DFT results

Measurements on Ba2LaNbO6 (C2/m) find a volume of 16.10 Å³/atom (diffraction). Ba2LaNbO6 (space group C2/m) was studied in HSE06, where its volume equals 16 Å³/atom.

orthorhombic ScZrSi₂ (space group Amm2, No. 38) was studied in r2SCAN, where its calculated band gap equals 0.0 eV.

cubic Li₂CaRh (space group Fm-3m, No. 225) was studied in r2SCAN, where its formation energy equals -0.1 eV/atom.

monoclinic WOCl₂ (space group C2/m, No. 12) was studied in r²SCAN+rVV10, where its volume equals 19 Å³/atom.

triclinic Ag₂HF₃ (space group P-1, No. 2) was studied in r2SCAN, where its volume equals 13 Å³/atom.

antiperovskite Y₃InC was studied in r²SCAN+rVV10, where its width of the hyperbolic range of photon energy equals 0.00 eV, its chroma C* equals 8, its lightness L* equals 72, its redness a* equals 4, its yellowness b* equals -7 and its share of sunlight that a flat surface absorbs equals 55 %.

Measurements on PbWO4 (I41/a) find a volume of 14.91 Å³/atom (diffraction). PbWO4 (space group P2/c) was studied in r²SCAN+rVV10, where its volume equals 15 Å³/atom.

ThAlGeSi (space group Cmcm) was studied in PBEsol, quasi-harmonic to first order, where its mean linear thermal expansion at 300 K by PBEsol equals 14.9 10⁻⁶/K, its mean linear thermal expansion from 300 to 1000 K by PBEsol equals 15.7 10⁻⁶/K and its mean Grüneisen parameter at 300 K by PBEsol equals 2.16.

monoclinic Cd₉Te₈Cl₂ (space group C2, No. 5) was studied in r²SCAN+rVV10, averaged at 300 K, where its mean hole mass equals 1.64 mₑ.

tetragonal ordered PtSe₀.₂₅S₀.₇₅ (space group P-4m2, No. 115) was studied in r2SCAN, where its net magnetic moment equals 0.0 μB/atom.

SrNi2P2 (space group I4/mmm) was studied in phonons alone in PBEsol, at 300 K, where its mean free path of electrons at 300 K equals 3.7 nm.

Rb2IrTlH6 (space group Fm-3m) was studied in r²SCAN+rVV10, where its volume equals 15 Å³/atom.